Calculations on monoclinic Sr$_{6}$As$_{3}$ICl$_{2}$ (C2/m, monoclinic) with GGA-PBEsol yield an incompressibility of 30 GPa. Calculations on rhombohedral CaCu$_{4}$P$_{2}$ (R-3m, rhombohedral) with PET-OMAD-S (machine-learned potential) yield an incompressibility of 98 GPa. Calculations on trigonal HfMoSi$_{2}$C$_{4}$ (P3m1, trigonal) with HSE06 hybrid DFT yield an incompressibility of 201 GPa. With GGA-PBEsol, we obtain for CaRhZn (Imma) an incompressibility of 96 GPa. Calculations on tetragonal Sc$_{2}$RhAu (P4/mmm, tetragonal) with MACE-MPA-0 (machine-learned potential) yield an incompressibility of 101 GPa. With MACE-MPA-0 (machine-learned potential), we obtain for LiYAuTl (F-43m) an incompressibility of 70 GPa. With Stillinger-Weber (force field), we obtain for Cd4Zn3S5Te2 (R3m) an incompressibility of 78 GPa. With PET-OMat-S (machine-learned potential), we obtain for Sc2CrN3 (C2/m) an incompressibility of 200 GPa. With r2SCAN meta-GGA, we obtain for trigonal MgLaAuP$_{2}$ (P3m1, trigonal) an incompressibility of 79 GPa. With r2SCAN meta-GGA, we obtain for GeHfO3 (R3m) an incompressibility of 134 GPa. Calculations on rhombohedral ScZnAlO$_{4}$ (R3m, rhombohedral) with rigid-ion Morse (force field) yield an incompressibility of 201 GPa. Calculations on B2 ZnY (Pm-3m, cubic) with GGA-PBEsol yield an incompressibility of 66 GPa. As measured, ZnY (Pm-3m) has a bulk modulus of 64.2 GPa (single crystal, from single-crystal elastic constants). Calculations on rhombohedral Ba$_{3}$Cd$_{3}$SbAs$_{2}$H$_{3}$ (R3, rhombohedral) with PET-OMAD-S (machine-learned potential) yield an incompressibility of 40 GPa. With GGA-PBEsol, we obtain for Na2Cu2SnTe4 (C2/m) an incompressibility of 32 GPa. With rVV10, we obtain for trigonal Pt$_{3}$TeSe$_{5}$ (P3m1, trigonal) an incompressibility of 55 GPa. Calculations on BaSrZnAl (R3m) with GGA-PBEsol yield an incompressibility of 17 GPa. With GGA-PBEsol, we obtain for tetragonal ZrGaCd$_{2}$ (I4/mmm, tetragonal) an incompressibility of 90 GPa. Calculations on tetragonal ZrTi$_{2}$PtO (I4/mcm, tetragonal) with GGA-PBEsol yield an incompressibility of 198 GPa. Calculations on tetragonal Ti$_{2}$WNbC$_{4}$ (P4mm, tetragonal) with PET-MAD-S 1.6 (machine-learned potential) yield an incompressibility of 262 GPa. Calculations on orthorhombic ScBa$_{2}$TaO$_{6}$ (Amm2, orthorhombic) with GGA-PBEsol yield an incompressibility of 143 GPa. Calculations on rhombohedral CoNi$_{2}$Ag (R-3m, rhombohedral) with PET-OMat-S (machine-learned potential) yield an incompressibility of 159 GPa. With PET-OMat-S (machine-learned potential), we obtain for monoclinic GaAlB$_{2}$As$_{3}$P (Pm, monoclinic) an incompressibility of 89 GPa. Calculations on tetragonal IrNi$_{4}$ (I4/m, tetragonal) with GGA-PBEsol yield an incompressibility of 252 GPa. Calculations on SrCaAuAs (F-43m) with HSE06 hybrid DFT yield an incompressibility of 48 GPa.